* Ga3AsSb2 (Cm): HSE06 hybrid DFT density of states within about 0.2 eV of the Fermi energy 0.317 states/eV per atom
* CsH₂O₈P₂Sc (P2₁/c), +3% uniaxial strain parallel to [100]: DFT (PBEsol) (remark: without LO-TO splitting) ω_max(Γ) 3381 1/cm
* B19 PtTi: r2SCAN meta-GGA average volume per atom 15 Å³ per atom [measured: PtTi (Pm-3m): volume 16.26 Å³/atom (diffraction)]
* PuBr₃ (plutonium tribromide), 2D form: PET-OMat-S (machine-learned potential) (remark: without LO-TO splitting) ω_max(Γ) 160 1/cm
* Sc₂O₃ (scandia) (C2/m): HSE06 hybrid DFT calculated minimum direct band gap 5.676 eV [measured: Sc2O3 (Ia-3): band gap 5.7 eV]
* S₂Se₄TiW₂ (P3m1): rev-vdW-DF2 formation energy -0.8 eV atom⁻¹
* β-Nb2C (P-31m): DFT-LDA density of states within about 0.2 eV of the Fermi energy 0.452 states/eV per atom
* NbB2 (P63/mmc): DFT (PBEsol) average volume per atom 10 Å³ per atom
* CsH₄NiRb (I4̄m2), with the lattice vectors of CsRbPdH₄: HSE06 hybrid DFT calculated band gap 2.7 eV
* Cd₂Hg₃S₅ (R3m): Stillinger-Weber (force field) average volume per atom 25 Å³ per atom
* Ti4NiAl5 (P4/mmm): vdW-DF-C09 average volume per atom 15 Å³ per atom
* O₈S₂Sn (C2/m), under 3 GPa: DFT-LDA (remark: doubtful) harmonic mean of the directional hole effective masses 4.767 mₑ
* MnRu₄Si₃ (I4/mmm): r2SCAN meta-GGA formation energy -0.6 eV atom⁻¹
* MnCo2Ni9 (P4/mmm): MEAM (force field) (remark: without LO-TO splitting) ω_max(Γ) 318 1/cm
* Pb₄Se₇TeZn₄ (P3m1): BLYP calculated band gap 0.3 eV
* AlAs₄In₂Y (I4/mmm): DFT (PBEsol) average volume per atom 22 Å³ per atom
* Cd₂PbS₃ (P3m1): N12 formation energy -0.4 eV atom⁻¹
* MnIrCoSn (F-43m): WC total magnetic moment per atom 1.3 μB per atom
* AlCTi₃ (Pm3̄m): HSE06 hybrid DFT density of states within about 0.2 eV of the Fermi energy 0.385 states/eV per atom
* Fe₃MnSi₄ (R3), +0.8% isotropic strain within the (0001) plane: DFT (PBEsol) (remark: doubtful: the smearing may have much effect on the result) total magnetic moment per atom 0.1 μB per atom
* Be₃S₄Te₂Zn₃ (P3m1), -0.75% isotropic strain within the (0001) plane: PET-OMat-S (machine-learned potential) average volume per atom 20 Å³ per atom
* Ca3RhCu (P21/m), +0.8% biaxial strain in the (100) plane: r2SCAN meta-GGA energy relative to the unstrained structure 0.601 meV per atom, half-trace of the in-plane stress tensor (compression negative) 0.555 GPa
* CdCl₆RbSb (P312), +1.2% isotropic strain within the (0001) plane: ωB97X calculated band gap 8.7 eV
* C₁₂H₃₆Cl₁₂O₆S₆Tc₃ (P1̄), under 3 GPa: HSE06 hybrid DFT calculated band gap 2.9 eV